Computed values

Ni3Si (space group Pm-3m), on the lattice of Ni3Ge | DFT-r2SCAN | Fermi velocity averaged over the Fermi surface: 1.703 10⁵ m/s | largest atomic spin magnetic moment: 0.041 μ_B
ordered Al2Te0.5Se0.5P (space group No. 42) | DFT-PBE | formation energy: -0.2 eV atom⁻¹
Ge7S2Se5 (space group C2/m) | PET-MAD-S 1.6 (machine-learned potential) | formation energy: -0.1 eV atom⁻¹
Pb2ZnI6 (space group P3m1) | HSE06@PBE | calculated band gap: 2.1 eV
wurtzite GaN, +0.5% biaxial strain in the (0001) plane | PBEsol+D3(BJ) | E_strained − E_unstrained: 0.714 meV/atom | average in-plane stress (tensile positive): 2.015 GPa
ordered Mg0.5Hg0.5Se0.5Te0.5 (space group No. 160) | WC | calculated band gap: 0.2 eV
PbHgSSe (space group No. 186) | DFT-r2SCAN | hole conductivity effective mass (directional harmonic mean): 1.426 mₑ
Ge2PtS3Se3, two-dimensional crystal, +1% biaxial strain in its plane | DFT-PBE (remark: doubtful) | valence band maximum below the vacuum level: 5.6 eV
Sn2Si3CGe4 (space group No. 160) | DFT-PBE | volume: 23 Å³/atom
CoNiB (space group No. 46) | DFT-PBEsol | longest Co–neighbour distance in the first coordination sphere: 2.661 angstrom
ordered Tm2Cd0.5Hg0.5S4 (space group No. 216) | MACE-MPA-0 (machine-learned potential) | formation energy: -1.6 eV atom⁻¹
CsCl-type RuSi, +2% biaxial strain in the (001) plane | PET-OMat-S (machine-learned potential) | lowest Γ-point phonon frequency excluding acoustic modes (imaginary reported as negative): 203.2 cm^-1
Cu6FeGeS8 (space group No. 216), at 5 GPa | DFT-PBEsol (remark: doubtful) | largest atomic spin magnetic moment: 2.232 μ_B
NiFe (space group No. 187), +3% shear strain between [1-100] and [0001] | TPSS | net magnetization: 1.6 Bohr magnetons per atom; vs experimental value: unstrained Fe0.5Ni0.5 (alloy, Fm-3m): saturation moment per atom 1.69 μB (experimental value quoted from Swartzendruber et al.)
H4NBr (space group No. 215) | DFT-PBEsol | formation energy: -0.7 eV atom⁻¹; vs experimental value: H4NBr (solid, Pm-3m): formation enthalpy -270 kJ/mol, or -0.466 eV/atom (298 K)
GeSSe, sheet, +4% biaxial strain in its plane | WC (remark: doubtful) | electron affinity: 6.4 eV
ScInO3 (space group No. 161) | DFT-PBEsol | K0: 175 GPa
PdCuCo4 (space group No. 123) | vdW-DF | net magnetization: 1.3 Bohr magnetons per atom
AlB3N4 (space group No. 44), at 8 GPa | PBE+D3(BJ) | longest Al–neighbour distance in the first coordination sphere: 1.683 angstrom | volumetric change: -13.90 %
HfMoCN (space group P3m1), -1.5% biaxial strain in the (0001) plane | TPSS | electronic density of states near the Fermi level (within about 0.2 eV): 0.321 states/eV per atom | Fermi velocity averaged over the Fermi surface: 3.987 10⁵ m/s
Eu2SrPBi (space group P4/mmm), on the lattice of Ba2SrPBi | DFT-PBE | nearest-neighbor distance averaged over all atoms: 3.202 angstrom | avg. NN distance at the Eu site (6 neighbors): 3.547 angstrom
ScTaO4 (space group Cmmm) | DFT-PBE (remark: doubtful) | conduction-band effective mass: 0.87 mₑ
Ta2VC3 (space group No. 15) | DFT-r2SCAN | shortest V nearest-neighbour distance: 2.090 angstrom | longest V–neighbour distance in the first coordination sphere: 2.273 angstrom
zinc-blende MgO, on the lattice of ZnO | PBEsol+D3 | Voigt-Reuss-Hill Poisson ratio ν_VRH: 0.368 | longitudinal wave velocity of the polycrystalline aggregate: 7.883 km/s | isotropic aggregate VS: 3.601 km/s | Debye temperature from elastic constants: 532.4 K; vs experimental value: unstrained MgO (Fm-3m): Poisson's ratio 0.18 (298 K), longitudinal speed of sound 9.71 km/s (298 K), transverse speed of sound 6.04 km/s (isotropic average), Debye temperature 945 K (300 K, from elastic constants)